[GGA-PBE] Be2Hg3Zn3S8 (beryllium mercury zinc sulfide) [P3m1]: direction-averaged hole mass mh (harmonic mean) = 0.424 m_0
[LDA] Bi2Sb2Se3Te3 [Cm]: ΔEf = -0.15 eV per atom
[GGA-PBEsol] BaSrNb2O6 (barium strontium niobium oxide) [P4/mmm], -0.75% isotropic strain within the (001) plane: Fermi-level density of states = 0.254 states/eV per atom, average in-plane stress (σxx + σyy)/2 (tensile > 0) = -2.936 GPa
[GGA-PBEsol] CsBr (cesium bromide) [Pm-3m], in the unit cell of TlBr: average nearest-neighbour interatomic distance = 3.384 angstrom, average nearest-neighbor distance at the 8-coordinate Cs site = 3.384 angstrom
[PET-OMat-S (machine-learned potential)] CuInO2 (copper indium oxide) [P4mm], P = 12 GPa: mean atomic volume = 11.2 Å^3/atom [experiment: CuInO2 (R-3m) at ambient pressure: volume = 13.60 Å³/atom (diffraction)]
[GGA-PBE] B2 TiCo [Pm-3m], -2.25% uniaxial strain along [111], other dimensions held: average DOS within approximately ±0.2 eV of the Fermi level = 1.038 states/eV per atom, mean Fermi speed = 3.296 10⁵ m/s, spin polarization P close to the Fermi level = 20.32 %, maximum spin magnetic moment on a single atom = 0.844 μ_B
[HSE] InMnO3 (indium manganese oxide) [P63/mmc], -2.4% isotropic strain within the (0001) plane (remark: not the ground state): maximum spin magnetic moment on a single atom = 3.288 μ_B [experiment: unstrained InMnO3 (hexagonal manganite, P63cm): ordered moment = 3.25 μB (for Mn, 1.5 K, neutron powder diffraction)]
[GGA-PBEsol] SnSiO4 [P2]: ΔEf = -2.10 eV per atom
[GGA-PBEsol] Si3GeO8 [Cm]: calculated energy band gap = 4.42 eV
[GGA-PBEsol] In2PAs [P3m1], -1.5% uniaxial strain along [0001], other dimensions held: average nearest-neighbour interatomic distance = 2.557 angstrom, shortest In–X distance (X in the first shell) = 2.535 angstrom, distance from In to its farthest first-shell neighbor = 2.616 angstrom
[r²SCAN] LiScZr2O6 (lithium scandium zirconium oxide) [C2/m]: direction-averaged hole mass mh (harmonic mean) = 1.433 m_0
[rSCAN] HfZr2TiSe8 [Pmm2]: calculated energy band gap = 0.00 eV